Simulation summary

With PBEsol, we obtain for ThPb (Pm-3m) an atomic volume of 29.2 Å³/atom. Measurements on ThPb (I41/amd) find a volume of 29.15 Å³/atom (diffraction).
Calculations on Ga4NPAs2 (P-4m2, tetragonal) with GFN1-xTB (tight binding) yield an atomic volume of 20.4 Å³/atom.
Calculations on ordered Ba0.5Ca0.5Mn2P2 (Pm, monoclinic) with PET-OMat-S (machine-learned potential) yield an atomic volume of 18.1 Å³/atom.
With rVV10, we obtain for 2H-tantalum diselenide (+2.4% uniaxial strain parallel to [1-100]) an atomic volume of 23.4 Å³/atom. When unstrained TaSe2 (P63/mmc) is measured, the volume is 21.58 Å³/atom (diffraction).
Calculations on BeHg3S2Se2 (R3m, rhombohedral) with PBEsol yield an atomic volume of 24.1 Å³/atom.
Calculations on NbRh2Co (P4/mmm) with LDA yield an atomic volume of 13.2 Å³/atom.
With BEEF-vdW, we obtain for Ti2FeIr2CuGa2 (P-4m2, tetragonal) (-0.5% equibiaxial strain in (001)) an atomic volume of 14.1 Å³/atom.
With r2SCAN, we obtain for Cr5Pb (Cmmm) an atomic volume of 13.1 Å³/atom.
With r2SCAN+D3(BJ)-ATM, we obtain for MgSnO2 (Imma, orthorhombic) an atomic volume of 16.4 Å³/atom.
With rVV10, we obtain for C6H10Cl4N4Pt (P-1) (at 0.5 GPa) an atomic volume of 12.0 Å³/atom. In experiments on C6H10Cl4N4Pt (P-1) at ambient pressure, the volume is 12.77 Å³/atom (293 K, diffraction).
Calculations on gamma''-NbNi3 (I4/mmm) with r2SCAN yield an atomic volume of 12.1 Å³/atom. In the lab, it shows a volume of 12.14 Å³/atom (diffraction).
With optPBE-vdW, we obtain for HfPdNiAl (P-3m1, trigonal) an atomic volume of 15.9 Å³/atom.
With MACE-MPA-0 (machine-learned potential), we obtain for Sr3Li2Zn2Sb4 (P-3m1, trigonal) an atomic volume of 28.0 Å³/atom.
With HSE06, we obtain for ordered Hf0.5Ti0.5Rh3 (P4/mmm, tetragonal) (-2.4% equibiaxial strain in (001)) an atomic volume of 13.9 Å³/atom.
With r2SCAN, we obtain for HgIn4Sb4Se (R3m, rhombohedral) an atomic volume of 34.3 Å³/atom.
Calculations on Li2Ge2Se3 (C2/m) with PBEsol yield an atomic volume of 23.2 Å³/atom.
With PET-OMat-S (machine-learned potential), we obtain for stannite-type copper manganese tin sulfide an atomic volume of 20.6 Å³/atom.
With PET-OMAD-S (machine-learned potential), we obtain for ordered In0.75Ga0.25Te0.75Se0.25 (Cm, monoclinic) (+1.5% uniaxial strain parallel to [010]) an atomic volume of 26.9 Å³/atom.
With SevenNet-l3i5 (machine-learned potential), we obtain for NiAs-type vanadium monosulfide (at 10 GPa) an atomic volume of 12.6 Å³/atom. As measured, VS (P63/mmc) at ambient pressure has a volume of 14.21 Å³/atom (diffraction).
With PET-OMAD-S (machine-learned potential), we obtain for LaCuPb (P63mc, hexagonal) (-1.5% equibiaxial strain in (10-10)) an atomic volume of 24.0 Å³/atom.
Calculations on cinnabar (mercuric sulfide) (P3221, trigonal) with HSE06+D3 yield an atomic volume of 25.4 Å³/atom. Experimentally, HgS (P3221) has a volume of 23.55 Å³/atom (diffraction).
With r2SCAN, we obtain for GeSe (P63/mmc) (at 1 GPa) an atomic volume of 22.4 Å³/atom. Experiment gives GeSe (Pnma) at ambient pressure a volume of 22.91 Å³/atom (diffraction).
Calculations on RhSn2 (Cmce, orthorhombic) with PBEsol yield an atomic volume of 20.2 Å³/atom. Experiment gives RhSn2 (I4/mcm) a volume of 19.37 Å³/atom (diffraction).
Calculations on SnTaPt2Se8 (P2/m, monoclinic) with r2SCAN+rVV10 yield an atomic volume of 23.5 Å³/atom.
With rVV10, we obtain for Sn2MnSe3S3 (Cm, monoclinic) an atomic volume of 23.7 Å³/atom.
With Stillinger-Weber (force field), we obtain for ordered ZnTe0.4S0.2Se0.4 (P1, triclinic) (P1 atomic arrangement with 50% mixed pairs) an atomic volume of 24.4 Å³/atom.
Calculations on ScBiTe (P4/nmm, tetragonal) with LDA yield an atomic volume of 25.7 Å³/atom.
Calculations on stannite Cu2HgSnSe4 (I-42m) (-2% biaxial strain in the (001) plane) with PBEsol yield an atomic volume of 24.0 Å³/atom. When unstrained Cu2HgSnSe4 (I-42m) is measured, the volume is 24.25 Å³/atom (diffraction).
Calculations on zircon-type LuVO4 (I41/amd) (+1.5% biaxial strain in the (001) plane) with PBEsol yield an atomic volume of 13.0 Å³/atom. In the lab, unstrained LuVO4 (I41/amd) shows a volume of 12.80 Å³/atom (298 K, diffraction).
Calculations on LiVPtCd (F-43m) with PET-OMat-S+D3(BJ) (machine-learned potential) yield an atomic volume of 14.5 Å³/atom.
Calculations on SnZnSe2 (P3m1, trigonal) with r2SCAN+D3(BJ) yield an atomic volume of 27.5 Å³/atom.
Calculations on GaB4AsSb4 (Cm, monoclinic) (-2.4% equibiaxial strain in (001)) with r2SCAN yield an atomic volume of 18.3 Å³/atom.